GeSe₂ [I4̄2d, tetragonal], +4.5% uniaxial deformation along [001], cell otherwise fixed; PET-OMat-S (machine-learned potential) (remark: without LO-TO splitting); ω_max(Γ): 273 cm^-1
tetragonal LiInO₂, under 10 GPa pressure; GGA-PBEsol (remark: without LO-TO splitting); ω_max(Γ): 581 cm^-1
Li₆HgO₄ [P4₂/nmc, tetragonal]; GGA-PBE (remark: without LO-TO splitting); ω_max(Γ): 634 cm^-1
TaMoN₂ [P4/mmm, tetragonal]; PET-OMat-S (machine-learned potential) (remark: without LO-TO splitting); ω_max(Γ): 420 cm^-1
Ga₃Al₃PAs₅ [P3m1, trigonal]; PET-OMat-S+D3(BJ) (machine-learned potential) (remark: without LO-TO splitting); ω_max(Γ): 437 cm^-1
InTe-II; GGA-PBEsol (remark: without LO-TO splitting); ω_max(Γ): 89 cm^-1
zinc-blende SiGe [F-43m], +2.4% biaxial strain in the (110) plane, other dimensions held; PBE+rVV10L (remark: without LO-TO splitting); ω_max(Γ): 387 cm^-1; vs experimental value: Si0.5Ge0.5 (diamond-type random alloy, Fd-3m): highest zone-centre phonon = 490 cm⁻¹ (film, 300 K, Raman scattering)
ordered Sn₀.₅Ge₀.₅Se [Pmc2₁, orthorhombic], [100] axis strained uniaxially by -4.5%; LDA (remark: without LO-TO splitting); ω_max(Γ): 220 cm^-1
TiAl [P6̄m2, hexagonal]; GGA-PBEsol (remark: without LO-TO splitting); ω_max(Γ): 343 cm^-1
ScMnNi₂P₂ [Pmn2₁, orthorhombic]; SevenNet-0 (machine-learned potential) (remark: without LO-TO splitting); ω_max(Γ): 357 cm^-1
ordered PbZr₀.₅Ti₀.₅O₃ [Pmm2, orthorhombic]; SevenNet-l3i5 (machine-learned potential) (remark: without LO-TO splitting); ω_max(Γ): 716 cm^-1
ZrSiC2 [P3m1]; SevenNet-0 (machine-learned potential) (remark: without LO-TO splitting); ω_max(Γ): 824 cm^-1